Computed values

| crystal | symmetry | case | functional | result | lab value |
|---|---|---|---|---|---|
| Ca3 Mg21 O32 Ti4 | Cmmm, orthorhombic | - | HSE | volume 10 Å³/atom | - |
| La1 Ni4 Si1 | Cmmm, orthorhombic | - | GGA-PBEsol | shear modulus 59 GPa; Young's modulus 158 GPa | - |
| α-yttrium trialuminide | - | - | r²SCAN | density 3.59 g/cm³; cohesive energy 4.19 eV/atom; states at Fermi level 0.34 per eV per atom | YAl3 (phase not stated): density = 3.613 g/cm³ (X-ray density) |
| Au5 Ba1 | P6/mmm, hexagonal | compare: mixture | GGA-PBEsol | volume in PBEsol 21.38 Å³ per atom; formation energy in PBEsol -0.438 eV per atom | volume = 21.23 Å³/atom (diffraction) |
| Nd1 Ni1 Si2 | Cmcm, orthorhombic | (1 1 0) surface plane, ISPIN = 1 | r²SCAN | work function 3.0 eV | - |
| N8 Ta1 W6 | P6$_3$/mmc, hexagonal | - | r²SCAN | computed band gap 0.0 eV | - |
| Fe1 Ir2 | Immm, orthorhombic | (0 1 5) surface plane | r²SCAN | surface energy 2.4 J/m2 | - |
| MgSnO$_3$ (magnesium metastannate) | P2$_1$/c, monoclinic | - | DD-RSH-CAM with spin-orbit coupling | computed band gap 5.5 eV | MgSnO3 (phase not stated): optical gap = 3.38 eV (film, direct allowed, spray-deposited from 1:1 Mg:Sn solution, annealed at 500 C, Tauc plot) |
| Bi3 F13 I2 Sb2 | Cc, monoclinic | - | r2SCAN+D4 | volume 17 Å³/atom | - |
| Al2 Hg1 Li2 S5 | C2, monoclinic | - | r²SCAN | bulk modulus 49 GPa | - |
| Po1 S23 Sc24 Te12 | Pmm2, orthorhombic | - | HSEsol | computed band gap 1.4 eV | - |
| Co1 Cs1 O4 Si1 | Pna2$_1$, orthorhombic | - | r2SCAN+U | net moment 0.0 μB/atom | - |
| CaY5Be4P8ON21 | Cm | - | r²SCAN | net moment 0.0 μB/atom | - |
| Ga1 Os1 W2 | P4/nmm, tetragonal | (0 0 1) surface plane | r²SCAN | surface energy 1.5 J/m2 | - |
| Na1 S7 Si1 Y3 | P6$_3$, hexagonal | - | an estimate of Ce³⁺'s light (PBEsol ΔSCF and a learned potential's force constants, scaled to measurement) | estimated energy of Ce³⁺'s 5d-4f emission 2.58 eV | - |
| Li6 Mg1 Te4 | P6$_3$mc, hexagonal | (10$\bar{1}$0) surface plane | r²SCAN | ionization energy 4.8 eV | - |